Computed values

Task: estimate the HSE06 result for wolframite-type MgWO4 in P2/c, #13 (-1% axial strain in the [010] direction) (remark: doubtful: two programs disagree under PBEsol).
Answer: hole mass (harmonic mean over directions) 2.281 m_e

Task: estimate the MS2 result for ScTlSe2O8 in P-3m1, #164 (remark: doubtful).
Answer: hole mass (harmonic mean over directions) 3.269 m_e

Task: estimate the rVV10 result for C8H6N2O2S4 in P-1, #2.
Answer: hole mass (harmonic mean over directions) 0.743 m_e

Q: What does HISS give for C6H5FN2 in P-1, #2 (remark: doubtful)?
A: The hole mass (harmonic mean over directions) is 3.757 m_e.

Q: What does r2SCAN+rVV10 give for tetragonal CHN in I4mm (at 3 GPa) (remark: doubtful)?
A: The hole mass (harmonic mean over directions) is 1.913 m_e.

Q: What does PBEsol give for CaTi2O5 in P-1 (on the lattice of CaGe2O5)?
A: The hole mass (harmonic mean over directions) is 1.374 m_e and the median energy of the optical transitions is 6.544 eV.

Q: What does r2SCAN+D4 give for Al7PAs2Sb4 in R3m, #160?
A: The hole mass (harmonic mean over directions) is 0.291 m_e.

Task: estimate the r²SCAN result for LiH3N3C3Se3Cl in R3m.
Answer: hole mass (harmonic mean over directions) 1.035 m_e

Q: What does SOGGA give for Al4C2SSe in I-4, #82?
A: The hole mass (harmonic mean over directions) is 0.427 m_e, the shear modulus (Hill average) is 62.28 GPa, the Young's modulus (Hill average) is 157.9 GPa, the elastic constant C11 is 169.7 GPa and the elastic constant C12 is 81.57 GPa.

Task: estimate the TASK result for CuInTe2 in Pm, #6.
Answer: hole mass (harmonic mean over directions) 0.314 m_e
Experiment gives CuInTe2 (I-42d) a hole mass of 0.78 m_e (single crystal, density-of-states mass from hole concentration against temperature).

Q: What does r²SCAN give for Mg2SnO4 in C2/m, #12 (+0.75% axial strain in the [100] direction)?
A: The hole mass (harmonic mean over directions) is 2.370 m_e, the energy relative to the unstrained cell is 0.278 meV/atom and the uniaxial stress, positive in tension is 1.306 GPa.

Q: What does BEEF-vdW give for Au2SnS2Se in Cmc2_1, #36 (remark: doubtful: it relaxed to a cell whose proportions differ from the given one's by over 8%)?
A: The hole mass (harmonic mean over directions) is 1.452 m_e.

Q: What does vdW-DF-C09 give for LuTaO4 in I4_1/amd, #141?
A: The hole mass (harmonic mean over directions) is 1.540 m_e.

Q: What does LDA give for GeBi2Te4 in R-3m, #166 ((10-10)-plane biaxial strain: -1%)?
A: The hole mass (harmonic mean over directions) is 0.125 m_e.

Task: estimate the LDA result for a sheet of As5P (+0.75% biaxial strain in its plane) (remark: doubtful: the gap is so narrow that the bands may be inverted).
Answer: hole mass (harmonic mean over directions) 0.097 m_e

Task: estimate the PBEsol result for Cs2BiSbO4 in C2, #5.
Answer: hole mass (harmonic mean over directions) 3.532 m_e

Q: What does rVV10 give for RbTaCl6 in Cmme, #67 (under 2.5 GPa)?
A: The hole mass (harmonic mean over directions) is 2.509 m_e.

Q: What does r²SCAN give for Sr2ScIn3O8 in R-3m, #166 (using the Sr2In3GaO8 cell parameters) (remark: doubtful)?
A: The hole mass (harmonic mean over directions) is 2.024 m_e.

Task: estimate the r2SCAN+D3(BJ) result for C9H7N5 in P-1 (at 4.5 GPa) (remark: doubtful).
Answer: hole mass (harmonic mean over directions) 2.675 m_e

Q: What does PBEsol give for Cu3NbSeTe3 in R3m?
A: The hole mass (harmonic mean over directions) is 0.361 m_e, the shear modulus (Hill average) is 24.18 GPa, the Young's modulus (Hill average) is 59.80 GPa, the elastic constant C11 is 75.18 GPa and the elastic constant C12 is 24.27 GPa.

Task: estimate the HSE06 result for KBaAs in F-43m, #216 (remark: doubtful).
Answer: hole mass (harmonic mean over directions) 1.185 m_e

Q: What does r2SCAN+rVV10 give for Y4Hf3Ti3O18 in Cm, #8 (remark: doubtful)?
A: The hole mass (harmonic mean over directions) is 1.418 m_e.

Q: What does HSE06+D3 give for C3H9ClSi in P2_1/m, #11 ((100)-plane biaxial strain: +2%) (remark: doubtful)?
A: The hole mass (harmonic mean over directions) is 2.375 m_e.

Task: estimate the r²SCAN result for LuTaS4 in P2/c, #13.
Answer: hole mass (harmonic mean over directions) 0.477 m_e and median energy of the optical transitions 4.304 eV